Computed values

GGA-PBEsol run on TiSiO4 [Cmmm] (remark: without LO-TO splitting) finished: maximum zone-center phonon frequency (no LO-TO splitting) = 849 1/cm
GGA-PBEsol run on LaYS3 [Cmcm] (remark: without LO-TO splitting) finished: maximum zone-center phonon frequency (no LO-TO splitting) = 342 1/cm
PET-OMat-S (machine-learned potential) run on LuZrTi₄Co₆ [I4/mmm, No. 139] (remark: without LO-TO splitting) finished: maximum zone-center phonon frequency (no LO-TO splitting) = 289 1/cm
r2SCAN+D3(BJ)-ATM run on BeHg₃S₄ [I4̄2m, No. 121] (remark: without LO-TO splitting) finished: maximum zone-center phonon frequency (no LO-TO splitting) = 501 1/cm
r²SCAN run on Sr3S2Se [P-3m1] (remark: without LO-TO splitting) finished: maximum zone-center phonon frequency (no LO-TO splitting) = 259 1/cm
GGA-PBEsol run on TiNbPt₆ [P4/mmm, No. 123] (remark: without LO-TO splitting) finished: maximum zone-center phonon frequency (no LO-TO splitting) = 243 1/cm
r²SCAN run on NiSi [P4/nmm, No. 129], constrained to the PdSi lattice (remark: without LO-TO splitting) finished: maximum zone-center phonon frequency (no LO-TO splitting) = 278 1/cm; vs expt.: NiSi (Pnma): highest zone-centre phonon 398 cm⁻¹ (film, Raman scattering at room temperature)
SevenNet-l3i5+D3(BJ) (machine-learned potential) run on NbRhSi [F-43m] (remark: without LO-TO splitting) finished: maximum zone-center phonon frequency (no LO-TO splitting) = 290 1/cm